| compound | symmetry | system | functional | remark | result | experiment |
|---|---|---|---|---|---|---|
| Sb2TeSe4 | C2/m | - | rev-vdW-DF2 | - | hole mass (harmonic mean over directions) 0.236 m_e; shear modulus (Hill average) 10.54 GPa; Young's modulus (Hill average) 25.38 GPa; highest zone-centre vibration of the computed cell 216.9 cm⁻¹; Poisson's ratio (Hill average) 0.204 | - |
| CuSrSeF | P4/nmm | (100) face, 4.0 Å slab | N12-SX | - | theoretical smallest direct gap 1.818 eV | CuSrSeF (P4/nmm): band gap = 2.8 eV (film, UV-vis-NIR optical transmission) |
| AgNCO | P21/m | - | r2SCAN+D4 | - | theoretical widest gap near the Fermi level 3.371 eV; theoretical gap between filled and empty levels 3.371 eV | - |
| Ru2SrBaO6 | I-42m | (100) face, 8.3 Å slab | HSE06 | - | largest spin moment on one atom 1.173 μB | - |
| fluorite-type magnesium fluoride | - | - | HSE06 | - | theoretical band gap 8.64 eV | MgF2 (P42/mnm): band gap = 12.2 eV |
| L12 Ni3Mn | Pm-3m | substitutional cadmium impurity at the manganese site, 1-in-8 replacement | r2SCAN | - | substitution energy 1.63 eV | - |
| NiSrGe2 | R-3m | (11-20) face, 8.0 Å slab | MACE-MPA-0 (machine-learned potential) | - | surface energy 0.74 J/m² | - |
| LiVPO5 | Pnma | - | HSE03 | doubtful | theoretical widest gap near the Fermi level 2.594 eV | - |
| Cu2Ti3 | I4/mmm | (110) face, 6.5 Å slab | r2SCAN | - | mean distance to the nearest neighbour 2.561 Å; distance between the film's outermost nuclei 4.300 Å; shortest distance between two atoms 2.511 Å | - |
| Sn4AuK3 | Pmmn | substitutional bismuth impurity at the tin site (site 2 of 2), 1-in-16 replacement | r2SCAN | - | lattice constant a 6.924 Å; lattice constant b 12.72 Å; lattice constant c 6.570 Å; mean distance from the doped site to its 4 nearest neighbours 3.121 Å; change in volume per atom -0.576 % | - |
| TaLi3SSe3 | R3m | substitutional chlorine impurity at the selenium site, 1-in-12 replacement | HSE06 | - | theoretical widest gap near the Fermi level 2.148 eV; theoretical gap between filled and empty levels 1.418 eV; net spin moment of the cell 1 μB; largest spin moment on one atom 0.470 μB | - |
| HfCoGe | P4/nmm | Ga substituting for Ge, 1 in 8 | HSE06 | - | density of states within about 0.4 eV of the Fermi level 0.438 states/eV per atom | - |